HSE06 gives orthorhombic Zn2SnSiN4 in Pmn2_1, orthorhombic a HSE06 electron DOS mass of 0.25 mₑ, an n-type Fermi surface complexity factor N_v*K* from HSE06 of 1, a m_e* (HSE06, lightest direction) of 0.24 mₑ, a HSE06 conduction-band effective mass in the heavy-mass direction of 0.29 mₑ, a min[E_CB2(k) − E_CB1(k)] for k near the CBM (HSE06) of 1.95 eV and an assured electron complexity factor (HSE06) of 1.

r2SCAN+rVV10 gives cubic Ca2BiI in Fd-3m, cubic a modulus of elasticity in shear of 16 GPa and a modulus of elasticity in tension of 41 GPa.

HSE06 predicts that orthorhombic ZnTa2O6 in Pbcn, orthorhombic has a calculated band gap of 4.8 eV. Experimentally, it has a band gap of 4.36 eV.

r2SCAN predicts that orthorhombic BaY2Pd3 in Cmcm, orthorhombic has an atomic volume of 25 Å3/atom.

r2SCAN gives half-Heusler MnCoSb in F-43m, cubic an atomic volume of 17 Å3/atom.

r2SCAN gives trigonal Ba5LaTh25P32 in P3m1, trigonal an atomic volume of 27 Å3/atom.

HSE06 predicts that Ni6Co2O9 in P-31m has a calculated band gap of 3.9 eV.

r2SCAN predicts that FeTeS in Pmn21 has a total magnetic moment per atom of 0.0 Bohr magnetons per atom.

r2SCAN predicts that orthorhombic TlInF4 in Pbcm, orthorhombic has an atomic volume of 17 Å3/atom.

r2SCAN predicts that orthorhombic HfPtSi in Pnma, orthorhombic has a ρ of 13.90 g/cc, a ΔE vs. competing phases of -97 meV/atom, a cohesive energy per atom of 6.73 eV atom⁻¹ and a density of states at the Fermi level of 0.07 per eV per atom.

r2SCAN gives rhombohedral Li3PtAl in R3m, rhombohedral a formation energy per atom of -0.6 eV atom⁻¹.

r2SCAN predicts that the (210) surface of Ti3TaO3N in Amm2 has a work function Φ of 3.6 eV.

r2SCAN predicts that the (111) surface of Rh2ZnGa in Fm-3m has a work function Φ of 4.5 eV.

r2SCAN gives tetragonal Zr2Ir in I4/mcm, tetragonal a modulus of elasticity in shear of 34 GPa and a modulus of elasticity in tension of 93 GPa.

PBEsol predicts that cubic In2Ti2O7 in Fd-3m, cubic has a ρ of 5.93 g/cc and a ΔE vs. competing phases of 122 meV/atom.

r2SCAN predicts that orthorhombic MgZnAs4 in F222, orthorhombic has a B_0 of 48 GPa.

r2SCAN predicts that orthorhombic MnAlSi in Fdd2, orthorhombic has a calculated E_g^dir of 0.90 eV.

HSE06+D3 gives orthorhombic CsMg2BiTe in Pnma, orthorhombic an atomic volume of 33 Å3/atom.

HSE06 gives monoclinic FeO in C2/c, monoclinic an atomic volume of 10 Å3/atom. In experiments on FeO (R-3m), the volume is 10.04 Å³/atom (12 K, diffraction).

r2SCAN predicts that orthorhombic GaZr4N4 in Cmcm, orthorhombic has a formation energy per atom of -1.7 eV atom⁻¹.

r2SCAN gives the (11-1) surface of AgSi2P3 in Cc (remark: may be polar) a γ_surf of 0.8 J/m^2.

r2SCANh predicts that triclinic LiPbCu15Zn7Sn8S32 in P1, triclinic has a ΔE vs. competing phases of 24 meV/atom.

r2SCAN+rVV10 gives monoclinic CsMo30Sb12P24 in Pm, monoclinic a total magnetic moment per atom of 0.0 Bohr magnetons per atom.

r2SCAN gives tetragonal W2MoSn in P4/nmm, tetragonal a formation energy per atom of 0.2 eV atom⁻¹.

r2SCAN+rVV10 gives LiSn2O3(OH)3 in Cm a B_0 of 86 GPa.

r2SCAN predicts that tetragonal AlTiTaO6 in P4_2nm, tetragonal has a ρ of 6.29 g/cc, a ΔE vs. competing phases of 25 meV/atom and a cohesive energy per atom of 6.92 eV atom⁻¹.

HSE06+D3 predicts that monoclinic NaMo2O4F5 in C2, monoclinic has a formation energy per atom of -2.3 eV atom⁻¹.

r2SCAN+rVV10 gives monoclinic Rb3Al11O18 in P2_1/m, monoclinic a total magnetic moment per atom of 0.0 Bohr magnetons per atom.

r2SCAN gives orthorhombic Zr3WC4 in Cmmm, orthorhombic a total magnetic moment per atom of 0.0 Bohr magnetons per atom.

r2SCAN+rVV10 predicts that Ge4TeSe3 in P63mc has a B_0 of 31 GPa. In experiments on Ge4TeSe3 (alloy, P63mc), the bulk modulus is 20 GPa (synchrotron powder XRD in a diamond anvil cell).

HSE06 predicts that La2Gd2Si2O7S3 in I41/amd has a calculated E_g^dir of 3.73 eV.

r2SCAN gives orthorhombic FeNiAs2 in Pmma, orthorhombic a modulus of elasticity in shear of 59 GPa and a modulus of elasticity in tension of 151 GPa.